Simulation summary

## wurtzite ZnS [P63mc]
a fit to the RPA's screening (on r2SCAN's bands) results
screening parameter: 1.29 Å⁻¹

## tetragonal WNi₁₂Ga₃ [P4/mmm]
r²SCAN results
remark: the magnetic order is undecided
total magnetic moment per atom: 0.07 μ_B/atom

## monoclinic BaSrLuBiO₆ [Pc]
DD-r2SCANH with spin-orbit coupling results
DD-r²SCANH Eg(min. direct) − Eg(fundamental): 0.27 eV

## matlockite-type barium fluoroiodide [P4/nmm]
EOM-CCSD results
mean F-center absorption energy (EOM-CCSD): 2.72 eV
EOM-CCSD energy of the lowest component of the F-centre absorption band: 2.66 eV
F-center band splitting (EOM-CCSD): 0.16 eV

## tetragonal NaAlSe₂ [I4̄2d]
r²SCAN results
volume per atom: 26.2 Å^3/atom
measured: NaAlSe2 (C2/c): volume = 24.88 Å³/atom (diffraction)

## monoclinic KLuGe₂O₆ [C2/c]
HSE results
calculated band gap Eg: 5.42 eV

## NbSi [Pnma]
r2SCAN+rVV10 results
ΔEf: -0.61 eV/atom

## tetragonal ZnBeSe₂ [I4̄2d]
G0W0 from r2SCAN, before the exciton results
calculated G₀W₀ quasiparticle gap (excitonic effects neglected): 4.04 eV

## RbHgAs [P63/mmc]
r2SCAN+rVV10 results
volume per atom: 31.4 Å^3/atom

## weberite-type La₃TaO₇
B3LYP results
volume per atom: 15.5 Å^3/atom

## monoclinic Y₃BiS₆ [P2₁/m], (001)-oriented surface
r²SCAN results
E_vac − E_VBM: 5.73 eV

## trigonal Fe₂Ga₂Se₅ [P3̄m1]
r2SCAN+rVV10 results
volume per atom: 22.0 Å^3/atom